{"compound": "SnSiSe4", "space_group": "C2, No. 5", "system": "+1% (001) biaxial strain, out-of-plane dimension fixed", "method": "HSE06@PBE", "calculated band gap [eV]": 1.78}
{"compound": "MnNiInSn", "space_group": "F-43m", "method": "DFT (PBE)", "calculated band gap [eV]": 0.00}
{"compound": "2H-SnS2", "space_group": "P-3m1, No. 164", "system": "+3% (0001) biaxial strain, out-of-plane dimension fixed", "method": "HSE06@PBE", "calculated band gap [eV]": 1.87, "lab value": "unstrained SnS2 (CdI2 type, berndtite, P-3m1): band gap = 2.2 eV"}
{"compound": "Pb2SSe", "space_group": "P-4m2, No. 115", "method": "TPSS", "calculated band gap [eV]": 0.67, "lab value": "PbS0.5Se0.5 (alloy, Fm-3m): band gap = 0.33 eV (300 K)"}
{"compound": "Ca3AsPO8", "space_group": "R3m, No. 160", "method": "LAK", "calculated band gap [eV]": 5.42}
{"compound": "Ba2TiSnO6", "space_group": "P4/mmm, No. 123", "system": "ε_[001] = +2%, uniaxial", "method": "DFT (PBE)", "calculated band gap [eV]": 2.10}
{"compound": "orthorhombic Ag3Sn", "method": "PBE+D3(BJ)", "calculated band gap [eV]": 0.00, "lab value": "band gap = 0 eV (a metal, no gap)"}
{"compound": "PbGeSi14", "space_group": "P-42m", "system": "-2% biaxial strain in the (100) plane", "method": "DFT (PBEsol)", "calculated band gap [eV]": 0.00}